First-principles data

ordered AlP0.75Sb0.25 in R3m
functional: r2SCAN meta-GGA
remark: without LO-TO splitting
highest phonon wavenumber at q = 0 (without LO–TO splitting): 459 1/cm

dicalcium cuprate in Immm, +1.5% axial strain in the [001] direction
functional: HSE06 hybrid DFT
remark: without LO-TO splitting
highest phonon wavenumber at q = 0 (without LO–TO splitting): 670 1/cm
observed: unstrained Ca2CuO3 (Immm): highest zone-centre phonon = 670 cm⁻¹ (powder, FTIR transmission)

Pb6S3SeTe2 in C2/m, strained +1.8% in shear between [010] and [100]
functional: PET-OMat-S (machine-learned potential)
remark: without LO-TO splitting
highest phonon wavenumber at q = 0 (without LO–TO splitting): 177 1/cm

CaB2S4 in Cccm
functional: DFT (PBEsol)
remark: without LO-TO splitting
highest phonon wavenumber at q = 0 (without LO–TO splitting): 801 1/cm

NbSi4GeC4 in Cm
functional: PET-OMat-S (machine-learned potential)
remark: without LO-TO splitting
highest phonon wavenumber at q = 0 (without LO–TO splitting): 779 1/cm

Mg2Zn2S3Te in Amm2
functional: HSE06 hybrid DFT
remark: without LO-TO splitting
highest phonon wavenumber at q = 0 (without LO–TO splitting): 381 1/cm

Ga4N3As in P3m1
functional: r2SCAN meta-GGA
remark: without LO-TO splitting
highest phonon wavenumber at q = 0 (without LO–TO splitting): 648 1/cm

Pd4Se in P-421c
functional: r2SCAN meta-GGA
remark: without LO-TO splitting
highest phonon wavenumber at q = 0 (without LO–TO splitting): 218 1/cm

BiPdCa in F-43m
functional: r2SCAN meta-GGA
remark: without LO-TO splitting
highest phonon wavenumber at q = 0 (without LO–TO splitting): 186 1/cm

ZrBaAsPO8 in Cm, -1.6% biaxial strain parallel to (001)
functional: DFT (PBEsol)
remark: without LO-TO splitting
highest phonon wavenumber at q = 0 (without LO–TO splitting): 1126 1/cm

BiIn2SbS4 in P2/m
functional: PET-OMAD-S (machine-learned potential)
remark: without LO-TO splitting
highest phonon wavenumber at q = 0 (without LO–TO splitting): 242 1/cm

RuO2 in P42/mnm, -1.5% biaxial strain in the (110) plane
functional: HSE06 hybrid DFT
remark: without LO-TO splitting
highest phonon wavenumber at q = 0 (without LO–TO splitting): 761 1/cm
observed: unstrained RuO2 (rutile, P42/mnm): highest zone-centre phonon = 715 cm⁻¹ (B2g, highest of Raman-active modes only, Raman scattering)

Ni3MgS4 in P-43m, strained +4.5% in shear between [001] and [110]
functional: r2SCAN meta-GGA
remark: without LO-TO splitting
highest phonon wavenumber at q = 0 (without LO–TO splitting): 468 1/cm

ZrTiAu in I4mm
functional: DFT-LDA
remark: without LO-TO splitting
highest phonon wavenumber at q = 0 (without LO–TO splitting): 265 1/cm

SnIn2Te in I-42d
functional: r2SCAN meta-GGA
remark: without LO-TO splitting
highest phonon wavenumber at q = 0 (without LO–TO splitting): 195 1/cm

SnK2Se3 in P-1
functional: r2SCAN meta-GGA
remark: without LO-TO splitting
highest phonon wavenumber at q = 0 (without LO–TO splitting): 267 1/cm

K3O4Cl in I4/mmm
functional: SevenNet-0 (machine-learned potential)
remark: without LO-TO splitting
highest phonon wavenumber at q = 0 (without LO–TO splitting): 1193 1/cm

CaC2-type barium peroxide, strained +2.4% in shear between [001] and [110]
functional: r2SCAN meta-GGA
remark: without LO-TO splitting
highest phonon wavenumber at q = 0 (without LO–TO splitting): 909 1/cm
observed: unstrained BaO2 (I4/mmm): highest zone-centre phonon = 843 cm⁻¹ (powder, Raman)

ordered Hg0.5Zn0.5S in I-42d, under 4.5 GPa pressure
functional: HSE06 hybrid DFT
remark: without LO-TO splitting
highest phonon wavenumber at q = 0 (without LO–TO splitting): 346 1/cm

B-type scandium oxide
functional: DFT (PBEsol)
remark: without LO-TO splitting
highest phonon wavenumber at q = 0 (without LO–TO splitting): 672 1/cm
observed: Sc2O3 (Ia-3): highest zone-centre phonon = 669 cm⁻¹ (powder, Raman)

ZrAgGa2 in P4/mmm, at 1.5 GPa
functional: HISS
remark: without LO-TO splitting
highest phonon wavenumber at q = 0 (without LO–TO splitting): 233 1/cm

A15 Mo3Al in Pm-3n
functional: WC
remark: without LO-TO splitting
highest phonon wavenumber at q = 0 (without LO–TO splitting): 355 1/cm

V5Ag in Cmmm
functional: HSE06 hybrid DFT
remark: without LO-TO splitting
highest phonon wavenumber at q = 0 (without LO–TO splitting): 323 1/cm

NiSi in Pmmn
functional: PET-OMat-S (machine-learned potential)
remark: without LO-TO splitting
highest phonon wavenumber at q = 0 (without LO–TO splitting): 412 1/cm
observed: NiSi (Pnma): highest zone-centre phonon = 398 cm⁻¹ (film, Raman scattering at room temperature)